DFT-r2SCAN predicts that C5HfTa2TiV in Pm, No. 6 has a lattice constant a of 5.426 Å, a lattice constant b of 3.131 Å, a lattice constant c of 12.83 Å, a density of 10.77 g/cm³, a mean distance to the nearest neighbour of 2.170 Å and a β of the conventional cell of 98.14 °.
DFT-r2SCAN predicts that LaCuO3 in Pm-3m (at 8 GPa) has a lattice constant a of 3.792 Å, a density of 7.626 g/cm³, a mean distance to the nearest neighbour of 2.053 Å, a shortest distance from Cu to its first shell of neighbours of 1.896 Å, a longest distance from Cu to its first shell of neighbours of 1.896 Å and a change in volume of -3.742 %.
DFT-HSE06 predicts that CaO2Sr in P-3m1, No. 164 (P-3m1 ordering, 25% unlike pairs) has a lattice constant a of 3.427 Å, a lattice constant c of 12.03 Å, a density of 4.335 g/cm³ and a mean distance to the nearest neighbour of 2.476 Å.
DFT-PBE predicts that CaCr2Ga9 in P6/mmm, No. 191 has a lattice constant a of 8.623 Å and a lattice constant c of 3.239 Å.
HSE06+D3 gives thiophosphoryl trifluoride (PSF3) in Pmn21, No. 31 a lattice constant a of 6.825 Å, a lattice constant b of 5.991 Å, a lattice constant c of 4.855 Å, a density of 2.008 g/cm³, a mean distance to the nearest neighbour of 1.602 Å and a shortest distance from S to its first shell of neighbours of 1.859 Å.
DFT-r2SCAN gives Pd5Si2Y2 in P4/mmm, No. 123 a lattice constant a of 4.135 Å, a lattice constant c of 8.975 Å, a density of 8.289 g/cm³ and a mean distance to the nearest neighbour of 2.591 Å.
DFT-HSE06 predicts that Cd3S2Te2Zn in R3m, No. 160 has a lattice constant a of 4.324 Å, a lattice constant c of 42.45 Å, a density of 5.232 g/cm³, a mean distance to the nearest neighbour of 2.549 Å, a shortest distance from Cd to its first shell of neighbours of 2.533 Å and a longest distance from Cd to its first shell of neighbours of 2.835 Å.
DFT-r2SCAN predicts that C5Si4W in R3m, No. 160 has a lattice constant a of 3.089 Å, a lattice constant c of 39.40 Å, a density of 5.451 g/cm³ and a mean distance to the nearest neighbour of 1.900 Å.
DFT-r2SCAN gives PdV4 in Fmmm, No. 69 a lattice constant a of 3.100 Å, a lattice constant b of 4.280 Å, a lattice constant c of 20.45 Å, a density of 7.595 g/cm³, a mean distance to the nearest neighbour of 2.523 Å and a shortest distance from V to its first shell of neighbours of 2.494 Å.
DFT-r2SCAN gives K2CeAg2S4 in C2/m (-1.5% uniaxial strain along [001]) a lattice constant a of 14.96 Å, a lattice constant b of 4.142 Å, a lattice constant c of 7.534 Å, a density of 4.263 g/cm³, a mean distance to the nearest neighbour of 2.708 Å and a shortest distance from Ce to its first shell of neighbours of 2.765 Å.
DFT-PBEsol gives Co2Fe3Mn2Ni3 in P4/mmm, No. 123 a lattice constant a of 2.438 Å, a lattice constant c of 17.55 Å, a density of 9.094 g/cm³ and a mean distance to the nearest neighbour of 2.414 Å.
DFT-r2SCAN gives Cr4V3 in R-3, No. 148 (under 2.5 GPa pressure) a lattice constant a of 10.75 Å, a lattice constant c of 4.979 Å, a density of 7.215 g/cm³, a mean distance to the nearest neighbour of 2.472 Å, a shortest distance from Cr to its first shell of neighbours of 2.467 Å and a longest distance from Cr to its first shell of neighbours of 2.513 Å.
DFT-HSE06 gives Cu4Cd2SnSiS2Se6 in Cm (+1% uniaxial strain along [001]) a lattice constant a of 11.03 Å, a lattice constant b of 8.140 Å, a lattice constant c of 8.184 Å, a density of 5.260 g/cm³, a mean distance to the nearest neighbour of 2.361 Å and a shortest distance from Sn to its first shell of neighbours of 2.422 Å.
Experimentally, Y2O3 (cubic, Ia-3) at ambient pressure has a density of 5.03 g/cm³ (X-ray density). DFT-HSE06 predicts that Gd2S3-type yttria in Pnma, No. 62 (under 10 GPa pressure) has a lattice constant a of 5.857 Å, a lattice constant b of 3.260 Å, a lattice constant c of 12.58 Å, a density of 6.246 g/cm³, a mean distance to the nearest neighbour of 2.232 Å and a shortest distance from O to its first shell of neighbours of 2.200 Å.
Experiment gives Sb2O3 (Pccn) a = 4.9, b = 12.449, c = 5.41 Å (diffraction, on the paper's own axes) and a density of 5.8292 g/cm³ (valentinite, orthorhombic, X-ray). DFT-PBEsol gives β-antimony(III) oxide a lattice constant a of 4.904 Å, a lattice constant b of 12.26 Å, a lattice constant c of 5.381 Å, a density of 5.984 g/cm³, a mean distance to the nearest neighbour of 2.021 Å and a shortest distance from Sb to its first shell of neighbours of 2.010 Å.
DFT-r2SCAN gives MnO8V3 in Cm, No. 8 a lattice constant a of 11.78 Å, a lattice constant b of 3.707 Å, a lattice constant c of 6.499 Å, a density of 4.097 g/cm³, a mean distance to the nearest neighbour of 1.780 Å and a β of the conventional cell of 106.4 °.